Experimentally, Fe0.75Co0.25 (alloy, Im-3m) has a saturation moment per atom of 2.45 μB (magnetization). r2SCAN gives Fe3Co [P4/nmm] a net magnetization of 2.48 μB per atom.

r2SCAN gives ZrTiAu4 [P4/mmm] a net magnetization of 0.06 μB per atom.

r2SCAN gives KNaRhO3 [C2/m] a net magnetization of 0.17 μB per atom.

r2SCAN predicts that trigonal BiCrPaO$_{6}$ [P$\bar{3}$1c, trigonal] has a net magnetization of 0.00 μB per atom.

r2SCAN+rVV10 gives triclinic CuC$_{10}$N$_{4}$H$_{4}$S$_{4}$Cl$_{2}$ [P$\bar{1}$, triclinic] a net magnetization of 0.00 μB per atom.

r2SCAN predicts that tetragonal Li$_{2}$EuGeSe$_{4}$ [I$\bar{4}$2m, tetragonal] has a net magnetization of 0.00 μB per atom.

r2SCAN gives Fe6Zn2B [Fm-3m] a net magnetization of 1.62 μB per atom.

r2SCAN+U predicts that monoclinic Ca$_{2}$CrTiO$_{6}$ [P2$_{1}$/c, monoclinic] has a net magnetization of 0.20 μB per atom.

r2SCAN+rVV10 gives Tl3YPu2Se6 [C2/m] a net magnetization of 0.00 μB per atom.

r2SCAN predicts that ScZr5Au6 [Cm] has a net magnetization of 0.10 μB per atom.

r2SCAN predicts that tetragonal Sc$_{3}$MgZn$_{2}$ [P4/mmm, tetragonal] has a net magnetization of 0.00 μB per atom.

r2SCAN gives CsRbHgF6 [P3m1, #156] a net magnetization of 0.00 μB per atom.